First-principles data

Task: estimate the r²SCAN result for the titanium carbide Ti₄C₅ [#87] (fixed Ti₄N₅ cell).
Answer: lowest q = 0 optical phonon frequency ν_opt (minus sign if imaginary) 256.6 cm^-1

Q: What does PBEsol give for In₄NP₂As [#160]?
A: The elastic modulus C33 is 135.8 GPa, the elastic modulus C44 is 25.57 GPa, the polycrystalline Poisson's ratio ν (Hill average) is 0.324, the Vickers hardness (empirical model) is 4.219 GPa, the longitudinal sound velocity v_l (polycrystalline) is 4.453 km s⁻¹ and the v_t (polycrystal) is 2.272 km s⁻¹.

Task: estimate the B3PW91 result for BaBiO2Br [I4mm].
Answer: calculated bandgap 3.2 eV

Task: estimate the PBEsol result for LaZn3Al [I4mm].
Answer: ΔH_f -0.4 eV/atom

Q: What does CHGNet 0.3.0 (machine-learned potential) give for Ti2CuPd5 [I4/mmm] (-2.4% biaxial strain in the (001) plane)?
A: The ΔE vs. the undeformed cell is 8.340 meV atom⁻¹ and the average in-plane stress (tensile positive) is -3.735 GPa.

Task: estimate the PET-OMAD-S (machine-learned potential) result for ZrV3C2N2 [Pmmm].
Answer: lowest q = 0 optical phonon frequency ν_opt (minus sign if imaginary) -173.2 cm^-1

Q: What does Stillinger-Weber (force field) give for ordered Zn₀.₂Hg₀.₈S₀.₂Se₀.₈ [#44]?
A: The lowest q = 0 optical phonon frequency ν_opt (minus sign if imaginary) is 38.53 cm^-1.

Q: What does r²SCAN give for the calcium tantalum oxide CaTa₂O₆ [#123] (remark: doubtful)?
A: The m_e* is 0.42 mₑ.

Q: What does r²SCAN give for intermetallic PtAl₄Ga [#123]?
A: The ΔH_f is -0.5 eV/atom.

Q: What does r²SCAN give for Ag₂SrGeS₂Se₂ [#5] (remark: without LO-TO splitting)?
A: The ω_max(Γ) is 380 cm^-1.

Q: What does HSE06 give for WCu3 [Pm-3m] (remark: doubtful; without LO-TO splitting)?
A: The ω_max(Γ) is 198 cm^-1.

Q: What does TM give for NaVOBr3Cl [P1]?
A: The calculated bandgap is 0.7 eV.

Q: What does LDA give for SnPb₃Se₂S₂ [#12]?
A: The highest Γ-point phonon frequency of the simulation cell is 205.4 cm^-1, the E_mix (ref. Pb₃SnS₄ and Pb₃SnSe₄, both C2/m) is 6.549 meV atom⁻¹, the modulus of rigidity (Hill average) is 35.37 GPa, the Young's modulus E in the Hill approximation is 89.08 GPa, the polycrystalline Poisson's ratio ν (Hill average) is 0.259 and the longitudinal sound velocity v_l (polycrystalline) is 3.717 km s⁻¹.

Task: estimate the PBEsol result for Li4SSe [P4/mmm].
Answer: lowest q = 0 optical phonon frequency ν_opt (minus sign if imaginary) 153.1 cm^-1, mean high-frequency relative permittivity 4.202, direction-averaged n(0) 2.050 and signed birefringence (n_ε − n_ω) 0.001

Q: What does HSE06 give for the lanthanum hafnium zirconium oxide La₂HfZrO₇ [#8] (P = 15 GPa)?
A: The calculated direct band gap is 4.778 eV.

As measured, AlP (F-43m) has a band gap of 2.5 eV (300 K).
Q: What does DSH give for the aluminum phosphide AlP [#136]?
A: The calculated bandgap is 2.7 eV.

Q: What does EAM (force field) give for ordered ZrW₀.₅Mo₁.₅ [#166]?
A: The elastic modulus C44 is 94.20 GPa, the polycrystalline Poisson's ratio ν (Hill average) is 0.317, the longitudinal sound velocity v_l (polycrystalline) is 5.876 km s⁻¹, the v_t (polycrystal) is 3.041 km s⁻¹ and the Debye temperature from elastic constants is 384.9 K.

Q: What does r²SCAN give for Ge5C [P-6m2] (on the lattice of Si5C)?
A: The N(E) within ~0.4 eV of E_F is 0.135 states/eV per atom.

Task: estimate the N12 result for the silver gold aluminum sulfide AgAuAl₂S₄ [#82].
Answer: mean high-frequency relative permittivity 6.091 and direction-averaged n(0) 2.468

Task: estimate the r²SCAN+SOC result for Ga₃Al₂N₄P [#44].
Answer: m_e* 0.23 mₑ

Q: What does MACE-MPA-0 (machine-learned potential) give for intermetallic TaNi₂Al [#225]?
A: The ΔH_f is -0.4 eV/atom.

Task: estimate the r²SCAN result for Cd₂SPo [#122].
Answer: average volume per atom 31 Å³/atom

Q: What does PET-MAD-S 1.6 (machine-learned potential) give for intermetallic Y₂ZnAl [#38]?
A: The lowest q = 0 optical phonon frequency ν_opt (minus sign if imaginary) is 108.4 cm^-1.

Task: estimate the rVV10+SOC result for PtAu2Al [I4/mcm].
Answer: N(E) within ~0.4 eV of E_F 0.392 states/eV per atom

Q: What does SevenNet-0 (machine-learned potential) give for intermetallic TiTaAl₂ [#65]?
A: The average volume per atom is 16 Å³/atom.

Task: estimate the HSE06 result for ordered In₀.₂₅Ga₀.₂₅Al₀.₅Sb₀.₅As₀.₅ [#8] (+3.6% strain along the [010] axis, no transverse cell relaxation).
Answer: calculated direct band gap 0.856 eV, ΔE vs. the undeformed cell 11.43 meV atom⁻¹ and uniaxial stress σ (positive in tension) 3.621 GPa

Q: What does PBEsol give for intermetallic YAg₂In₄ [#123]?
A: The room-temperature resistivity is 21 μΩ·cm.

Q: What does GAM give for the yttrium niobium oxide YNbO₄ [#12]?
A: The m_e* is 1.34 mₑ.

Task: estimate the WC result for intermetallic AuPt₂ [#164] (fixed IrPt₂ cell).
Answer: N(E) within ~0.2 eV of E_F 1.192 states/eV per atom and mean carrier speed at the Fermi energy 4.143 10⁵ m/s

Q: What does r²SCAN+D3(BJ)-ATM give for In4Se3S [R3m] (-0.5% uniaxial strain along [11-20])?
A: The average volume per atom is 29 Å³/atom.

Q: What does SevenNet-l3i5 (machine-learned potential) give for AgSbF₄ [#123]?
A: The elastic modulus C44 is 7.89 GPa, the polycrystalline Poisson's ratio ν (Hill average) is 0.376, the longitudinal sound velocity v_l (polycrystalline) is 4.039 km s⁻¹, the v_t (polycrystal) is 1.803 km s⁻¹ and the Debye temperature from elastic constants is 244.4 K.

In experiments on unstrained PtS (P42/mmc), the volume is 18.36 Å³/atom (diffraction).
Q: What does BEEF-vdW give for the platinum sulfide PtS [#131] (uniaxial strain ∥ [100]: -1.5%)?
A: The average volume per atom is 19 Å³/atom.